formula, symmetry, system, lab value, functional, remark, result
SrPbCdO2Cl2, "Cm, No. 8", -, -, DFT-r2SCAN, -, computed widest DOS gap near the Fermi level E_F 3.341 eV; computed energy gap between occupied and unoccupied states 3.341 eV
Hf2CN, "I41/amd, No. 141", "substitutional phosphorus on the nitrogen site, on 1 of 8 sublattice sites", -, DFT-r2SCAN, -, unit cell dimension a 4.624 Å; c-axis lattice parameter 9.309 Å; average distance from the impurity site to the 6 nearest atoms 2.436 Å; volumetric strain based on volume per atom 3.260 %
Zn2Ge3O8(100), "C2/m, No. 12", slab thickness = 9.6 Å, -, DFT-PBEsol, -, E_vac − E_CBM 4.00 eV
CrNi5, Amm2, -, -, MEAM (force field), -, Voigt–Reuss–Hill shear modulus 80.18 GPa; isotropic Young's modulus in the Voigt–Reuss–Hill (VRH) scheme 210.1 GPa; Poisson's ratio (Hill) 0.310; longitudinal acoustic velocity (polycrystalline average) 5.809 km s⁻¹; isotropic aggregate V_S 3.049 km s⁻¹; Θ_D (elastic) 455.3 K
TaW5Mo6, "Immm, No. 71", -, -, rev-vdW-DF2, -, density of electronic states g(E) within roughly 0.4 eV on either side of the Fermi level 0.489 states/eV per atom
TaNb4Cu4Si4, I4/m, "Ag substituting for Cu, 1 in 8", -, r²SCAN+rVV10, -, density of electronic states g(E) within roughly 0.4 eV on either side of the Fermi level 0.308 states/eV per atom
MgZnO2, "Pm, No. 6", -, "Mg0.5Zn0.5O (alloy): band gap = 4.5 eV (film, metastable solid solution)", PBE0@PBE, -, computed widest DOS gap near the Fermi level E_F 4.530 eV; computed energy gap between occupied and unoccupied states 4.530 eV
Re2SSeTe2, P-1, -, -, MACE-MPA-0+D3(BJ) (machine-learned potential), -, atomic volume 21.6 Å³ per atom
ZrNbSn2S8, "Pm, No. 6", "substitutional gallium on the tin site (site 2 of 2), on 1 of 8 sublattice sites", -, rVV10, -, density of electronic states g(E) within roughly 0.4 eV on either side of the Fermi level 0.202 states/eV per atom
SnGeSeTe, "Pm, No. 6", "2D form, number of layers: 1", -, rev-vdW-DF2, doubtful, E_vac − E_VBM 4.07 eV
Cd4HgSeTe4(100), "Imm2, No. 44", slab thickness = 9.1 Å, -, TASK, -, E_vac − E_VBM 5.56 eV
CoNi4Cu3, "P3m1, No. 156", "substitutional silver on the copper site (next to 3 Co and 9 Cu), 16.7% Ag doping", -, DFT-r2SCAN, -, density of electronic states g(E) within roughly 0.4 eV on either side of the Fermi level 0.891 states/eV per atom; spin polarization near the Fermi level -65.16 %; highest spin moment of any atom 1.970 μ_B
half-Heusler TiPtGe, -, "substitutional molybdenum on the germanium site, 12.5% Mo doping", -, DFT-HSE06, -, computed widest DOS gap near the Fermi level E_F 1.032 eV; computed energy gap between occupied and unoccupied states 1.032 eV; cell spin magnetic moment 2 μ_B; highest spin moment of any atom 1.362 μ_B
Ca3AlO, "Pm-3m, No. 221", -, -, r²SCAN+rVV10, -, formation energy per atom -1.43 eV per atom
TaMo6(11-20), "R-3, No. 148", slab thickness = 17.6 Å, -, PET-OMat-S (machine-learned potential), -, surface energy per unit area 2.98 J/m^2
alpha-YSF, -, -, "a = 3.77, c = 6.8 Å (α (PbFCl type), X-ray powder diffraction), density = 4.79 g/cm³ (tetragonal PbFCl type, X-ray density)", DFT-HSE06, -, unit cell dimension a 3.769 Å; c-axis lattice parameter 6.818 Å; density 4.800 g/cm³; mean distance to the closest neighbouring atom 2.563 Å; smallest interatomic separation 2.442 Å
HfZrSn, "P4/nmm, No. 129", "substitutional lead on the tin site, on 1 of 8 sublattice sites", -, DFT-r2SCAN, -, unit cell dimension a 4.155 Å; c-axis lattice parameter 7.921 Å; average distance from the impurity site to the 9 nearest atoms 3.031 Å; volumetric strain based on volume per atom 0.460 %
TaPt2S2Se4, Cm, "neutral Pt vacancy (next to 1 S and 5 Se), 27-atom cell", -, TASK, -, density of electronic states g(E) within roughly 0.4 eV on either side of the Fermi level 0.241 states/eV per atom
half-Heusler ZrRuSb, -, -, -, HISS, -, density of electronic states g(E) within roughly 0.2 eV on either side of the Fermi level 1.033 states/eV per atom; average band velocity magnitude at E_F 3.586 10⁵ m/s
CaPdAuAg(100), "I-4m2, No. 119", slab thickness = 8.3 Å, -, r²SCAN+D3(BJ)+SOC, -, work function φ 3.34 eV
K2Pb2O3, "I213, No. 199", "substitutional fluorine on the oxygen site, on 1 of 12 sublattice sites", -, optPBE-vdW, -, computed widest DOS gap near the Fermi level E_F 1.115 eV; computed energy gap between occupied and unoccupied states 0.000 eV
Rh3IrGe4, Pm, "neutral Ir interstitial, 32-atom cell, from the pure elements", -, PET-OMAD-S (machine-learned potential), -, defect formation enthalpy ΔH_f 2.75 eV
Hf3AuCu2Zn3, "P31m, No. 157", "neutral hafnium-on-copper antisite defect, 27-site supercell", -, DFT-r2SCAN, -, density of electronic states g(E) within roughly 0.4 eV on either side of the Fermi level 0.609 states/eV per atom
MgP4, "P21/c, No. 14", -, -, WC, -, formation energy per atom -0.34 eV per atom
MoPt4(100), "I4/m, No. 87", slab thickness = 9.3 Å, -, r²SCAN+SOC, -, work function φ 5.27 eV
Ti4SiC2Sb(11-20), "P-6m2, No. 187", slab thickness = 6.2 Å, -, vdW-DF, -, density of electronic states g(E) within roughly 0.2 eV on either side of the Fermi level 0.649 states/eV per atom
In6NP3As2, "Pm, No. 6", "substitutional germanium on the indium site (site 2 of 6), on 1 of 12 sublattice sites", -, optB88-vdW, doubtful: it includes the strain energy of another functional's geometry, substitution energy 0.35 eV
Ca6NbO8, I4/mmm, "neutral C interstitial, 30-atom cell, from the pure elements", -, DFT-r2SCAN, -, defect formation enthalpy ΔH_f 1.04 eV
RbK3Ga4H4, "Pm, No. 6", -, -, DFT-PBEsol, -, excess enthalpy over a mechanical mixture of R-3m KGaH and R-3m RbGaH 1.514 meV atom⁻¹
Ir2CuO6(100), "P42/mnm, No. 136", slab thickness = 8.9 Å, -, DFT-PBEsol, -, work function φ 6.56 eV
Mg2Cu, "Fddd, No. 70", -, volume = 18.22 Å³/atom (diffraction), DFT-r2SCAN, -, atomic volume 17.7 Å³ per atom
Ti4C2PSe, P-6m2, -, -, DFT (LDA), -, density of electronic states g(E) within roughly 0.2 eV on either side of the Fermi level 0.419 states/eV per atom